Q: What does r2SCAN meta-GGA give for monoclinic CdSnO3 (cadmium metastannate) (space group No. 11)?
A: The direction-averaged optical dielectric constant is 3.998 and the long-wavelength refractive index n∞ averaged over polarisation directions is 2.000.

Q: What does MACE-MPA-0 (machine-learned potential) give for cubic LiCaCoH6 (space group No. 216)?
A: The min. optical phonon freq. at Γ (imag. as negative) is 163.8 cm-1.

Q: What does GGA-PBEsol give for monoclinic SrAu2ZnAl2 (space group No. 12)?
A: The calculated bandgap is 0.00 eV.

Task: estimate the r2SCAN meta-GGA result for Ag2AsGaO4 (space group P-3m1).
Answer: volumetric mass density 6.762 g/cm3, ⟨dNN⟩ 2.073 Å, lattice parameter a 3.075 Å, cell parameter along the c axis 12.73 Å and average nearest-neighbor distance at the 6-coordinate As site 2.140 Å

Q: What does r2SCAN meta-GGA give for NbCuNi6 (space group Cmmm) (at 4 GPa) (remark: without LO-TO splitting)?
A: The maximum zone-center phonon frequency (no LO-TO splitting) is 287 cm-1.

Task: estimate the r2SCAN meta-GGA result for hexagonal FrScSe2 (space group No. 194).
Answer: min. optical phonon freq. at Γ (imag. as negative) 35.33 cm-1, direction-averaged optical dielectric constant 6.071, long-wavelength refractive index n∞ averaged over polarisation directions 2.464 and linear birefringence (e-ray index minus o-ray index) -0.207

Task: estimate the GGA-PBEsol result for monoclinic ordered Hf0.5Ti0.5Ge (space group No. 10).
Answer: D(E) averaged from about 0.2 eV below to about 0.2 eV above EF 0.480 states/eV per atom, average band velocity magnitude at EF 3.567 10⁵ m/s, Drude plasma energy ħω_p averaged over directions 4.144 eV and ρ0λ averaged over transport directions 15.35 10⁻¹⁶ Ω m²

Task: estimate the PBEsol+D3(BJ) result for rhombohedral BeZn3TeS3 (space group No. 160).
Answer: calculated bandgap 1.48 eV

Task: estimate the AK13 result for tetragonal ordered Cd0.6Zn0.4Te (space group No. 119).
Answer: calculated bandgap 1.89 eV
In the lab, Cd0.6Zn0.4Te (alloy, F-43m) shows a band gap of 1.84 eV (film, 4.5 K, exciton photoluminescence plus binding energy).

Q: What does r2SCAN meta-GGA give for LiNbO3-type zinc metastannate (space group No. 161) ((11-20) in-plane biaxial strain of +3%, no out-of-plane cell relaxation)?
A: The elastic strain energy is 25.18 meV/atom and the half-trace of the in-plane stress tensor (compression negative) is 11.16 GPa.

Task: estimate the r2SCAN meta-GGA result for rhombohedral Cu3NbSe3Te (space group No. 160).
Answer: calculated Eg (direct) 1.828 eV

Q: What does SOGGA give for tetragonal TaIr3Al2 (space group No. 123)?
A: The D(E) averaged from about 0.4 eV below to about 0.4 eV above EF is 0.293 states/eV per atom.

Q: What does r2SCAN+rVV10 give for InSe (space group C2/m) (+1.5% biaxial strain in the (100) plane) (remark: doubtful: it relaxed to a cell whose proportions differ from the given one's by over 8%)?
A: The elastic strain energy is 2.081 meV/atom and the half-trace of the in-plane stress tensor (compression negative) is 0.807 GPa.

Q: What does GGA-PBEsol give for CdScAsS (space group R3m)?
A: The θD from elastic constants is 182.6 K.

Q: What does r2SCAN+SOC give for tetragonal HgMgC4N4S4 (space group No. 82)?
A: The ΔEf is -0.12 eV per atom.

Q: What does r2SCAN+D3(BJ) give for CsRbKBi (space group F-43m)?
A: The calculated bandgap is 1.06 eV.

Q: What does GGA-PBEsol give for tetragonal CsK2Br3 (space group No. 139)?
A: The bulk elastic modulus is 14 GPa.

Task: estimate the HSE06 hybrid DFT result for tetragonal Ti2HfBi (space group No. 123) (using the Ti2TaBi cell parameters) (remark: without LO-TO splitting).
Answer: maximum zone-center phonon frequency (no LO-TO splitting) 247 cm-1

Q: What does DFT-LDA give for L12 TiCo3 (space group Pm-3m) (-2.4% biaxial strain in the (111) plane)?
A: The magnetic moment is 0.00 μB/atom.

Q: What does HSE06 hybrid DFT give for rhombohedral Ba4N2FBr (space group No. 166)?
A: The c13 is 28.20 GPa, the c33 is 75.04 GPa, the c44 is 19.67 GPa, the Poisson's ratio (Hill) is 0.298, the isotropic aggregate VP is 3.675 km s⁻¹ and the aggregate shear-wave velocity VS is 1.970 km s⁻¹.

Task: estimate the GGA-PBEsol result for PtAu2 (space group C2/m) (+2.4% uniaxial strain along [100]).
Answer: calculated bandgap 0.00 eV

Task: estimate the r2SCAN meta-GGA result for orthorhombic SrRhZn (space group No. 74).
Answer: D(E) averaged from about 0.2 eV below to about 0.2 eV above EF 0.438 states/eV per atom, Drude plasma energy ħω_p averaged over directions 3.354 eV and ρ0λ averaged over transport directions 21.23 10⁻¹⁶ Ω m²

Q: What does DFT-LDA give for Ta4TiN5 (space group P-6m2)?
A: The D(E) averaged from about 0.2 eV below to about 0.2 eV above EF is 0.307 states/eV per atom.

Q: What does r2SCAN meta-GGA give for cubic perovskite CsMgCl3 (space group Pm-3m) (remark: without LO-TO splitting)?
A: The maximum zone-center phonon frequency (no LO-TO splitting) is 233 cm-1.

Task: estimate the r2SCAN meta-GGA result for tetragonal Sc2RuPd (space group No. 123).
Answer: resistivity ρ at 300 K 5.8 uOhm cm

Q: What does PET-OMAD-S+D3(BJ) (machine-learned potential) give for monoclinic ordered AlSb0.25P0.75 (space group No. 4) (using the Al4SbAs3 cell parameters)?
A: The min. optical phonon freq. at Γ (imag. as negative) is 77.60 cm-1.

Q: What does HSE06 hybrid DFT give for rhombohedral Mo2Ti3Mn (space group No. 166) (using the Ta2Ti3Mn cell parameters)?
A: The calculated bandgap is 0.00 eV.

Q: What does HSE06 hybrid DFT give for monoclinic Cs3KAu2P2 (space group No. 6)?
A: The hole effective mass (harmonic mean over directions) is 1.226 m_e.

Q: What does GGA-PBEsol give for orthorhombic Ta4W3Al (space group No. 47)?
A: The min. optical phonon freq. at Γ (imag. as negative) is 69.03 cm-1, the λep is 0.284 and the 300 K electron mean free path is 9.076 nm.

Task: estimate the r2SCAN+D3(BJ)-ATM result for wurtzite-stannite copper cadmium germanium sulfide.
Answer: ΔEf -0.58 eV per atom

Q: What does rev-vdW-DF2 give for orthorhombic Li2SiSSe2 (space group No. 44)?
A: The hole effective mass (harmonic mean over directions) is 0.740 m_e.

Q: What does MACE-MPA-0 (machine-learned potential) give for GaSc2AlN4 (space group Cm)?
A: The aggregate shear-wave velocity VS is 4.767 km s⁻¹ and the θD from elastic constants is 724.3 K.